Task: estimate the DFT-PBEsol result for chalcopyrite magnesium germanium diarsenide(110) surface (10.6 Å slab).
Answer: calculated minimum vertical band gap 0.891 eV

Experiment gives bulk Si3N4 (c (cubic), Fd-3m) a band gap of 4.8 eV.
Q: What does PBE+D3(BJ) give for β-trisilicon tetranitride(0001) surface in P6₃/m (5.9 Å slab)?
A: The calculated minimum vertical band gap is 2.538 eV.

Q: What does DFT-PBEsol give for the (112̄0) face of rhombohedral NaBiF₄ (sodium bismuth tetrafluoride) in R3̄m (8.0 Å slab)?
A: The calculated minimum vertical band gap is 4.360 eV.

Task: estimate the PBE0@PBE result for a thin film exposing the (0001) face of In₂O₃ (diindium trioxide) (~10 Å thick, outermost In replaced by Y).
Answer: calculated minimum vertical band gap 4.087 eV

Task: estimate the HSE06@PBE result for orthorhombic HfSiO₄ (hafnium(IV) silicate) in Cmmm.
Answer: calculated minimum vertical band gap 3.781 eV

As measured, bulk LiCl (Fm-3m) has a band gap of 9.4 eV.
Task: estimate the HSE06+D3(BJ) result for wurtzite lithium chloride(112̄0) surface (11.8 Å slab).
Answer: calculated minimum vertical band gap 7.166 eV

Task: estimate the PBE+D3(BJ) result for a two-dimensional crystal of monoclinic In₄Ga₂TeSe₅ in Cm (2 layers thick).
Answer: calculated minimum vertical band gap 0.973 eV

Q: What does WC give for rhombohedral ordered Sc₀.₅Al₀.₅N(112̄0) surface in R3̄m (4.5 Å slab)?
A: The calculated minimum vertical band gap is 0.235 eV.

Task: estimate the optB88-vdW result for monoclinic Zr₂SnPtS₈ in C2/m.
Answer: calculated minimum vertical band gap 0.797 eV

Q: What does HSE06@PBE give for hexagonal SrFCl(112̄0) surface in P6₃/mmc (8.2 Å slab)?
A: The calculated minimum vertical band gap is 6.814 eV.

Q: What does HSE06@PBE give for a two-dimensional crystal of brucite MgH₂O₂ in P3̄m1 (thickness 1 layer)?
A: The calculated minimum vertical band gap is 4.984 eV.

Task: estimate the DFT-PBEsol result for tetragonal Sr₂ZrTiO₆ in I4/m.
Answer: calculated minimum vertical band gap 2.551 eV

Q: What does HSE06@PBE give for Al2PSb in R3m?
A: The calculated minimum vertical band gap is 0.947 eV.

Q: What does DFT-PBE give for monoclinic BiSb₃SeTe₅(010) surface in Cm (8.5 Å slab)?
A: The calculated minimum vertical band gap is 1.038 eV.

Q: What does HSE06@PBE give for zinc-blende Si₀.₅Ge₀.₅(110) surface in F4̄3m (H-passivated thin film, t = 4.0 Å)?
A: The calculated minimum vertical band gap is 2.846 eV.

Q: What does DFT (LDA) give for the (11-20) surface of Mg2Cl3Br in P-6m2 (6.5 Å film)?
A: The calculated minimum vertical band gap is 2.613 eV.

Q: What does DFT-PBE give for GaAlN2 in P4/mmm?
A: The calculated minimum vertical band gap is 2.285 eV.

Task: estimate the HSE06@PBE result for trigonal ordered ZnS₀.₅Se₀.₅(112̄0) surface in P3m1 (5.8 Å slab).
Answer: calculated minimum vertical band gap 3.607 eV

Task: estimate the DFT-HSE06 result for a two-dimensional crystal of hexagonal ordered InTe₀.₅Se₀.₅ in P6₃mc (thickness 1 layer).
Answer: calculated minimum vertical band gap 1.922 eV

When bulk GaAs0.5Sb0.5 (alloy, F-43m) is measured, the band gap is 0.81 eV.
Q: What does HSE06+D4 give for the (11-20) surface of Ga2AsSb in P3m1 (8.4 Å film)?
A: The calculated minimum vertical band gap is 1.815 eV.

Q: What does DFT-HSE06 give for a sheet of PbSnO2 in I-4m2 (2 layers)?
A: The calculated minimum vertical band gap is 2.072 eV.

In the lab, bulk MgO (magnesia, Fm-3m) shows a band gap of 7.8 eV.
Task: estimate the DFT (LDA) result for h-magnesium monoxide(112̄0) surface (3.5 Å slab).
Answer: calculated minimum vertical band gap 3.236 eV

Q: What does HSE06@PBE give for a two-dimensional crystal of orthorhombic ordered MoS₁.₅Se₀.₅ in Pmn2₁ (2 layers thick)?
A: The calculated minimum vertical band gap is 1.860 eV.

Q: What does DFT-HSE06 give for a two-dimensional crystal of rhombohedral GeSb₂STe₃ in R3m (thickness 1 layer)?
A: The calculated minimum vertical band gap is 0.677 eV.

Experimentally, bulk Ga2O3 (α (corundum), R-3c) has a smallest direct gap of 5.3 eV.
Q: What does GLLB-SC give for α-gallium sesquioxide(0001) surface in R3̄c (9.0 Å slab)?
A: The calculated minimum vertical band gap is 5.398 eV.

Task: estimate the PBE+D3(BJ) result for a (10-10) film of AlAs (about 14 Å thick, with P for the outermost As).
Answer: calculated minimum vertical band gap 1.745 eV

Task: estimate the PBE+D3 result for cristobalite-like boron arsenate.
Answer: calculated minimum vertical band gap 5.036 eV

Task: estimate the DFT-PBEsol result for the (111) surface of Li2O in Fm-3m (13.4 Å film).
Answer: calculated minimum vertical band gap 2.990 eV

Task: estimate the DFT-PBEsol result for rhombohedral B₂AsSb(112̄0) surface in R3m (7.1 Å slab).
Answer: calculated minimum vertical band gap 0.726 eV

Q: What does DFT-HSE06 give for rhombohedral Sn₄GeS₃Te₂(010) surface in R3m (8.3 Å slab)?
A: The calculated minimum vertical band gap is 1.352 eV.

Task: estimate the revTPSS result for rhombohedral SrCdF₄ in R3̄m.
Answer: calculated minimum vertical band gap 4.830 eV

Q: What does PBEsol+D3 give for a two-dimensional crystal of monoclinic SnSSe in P2/m (thickness 1 layer)?
A: The calculated minimum vertical band gap is 0.982 eV.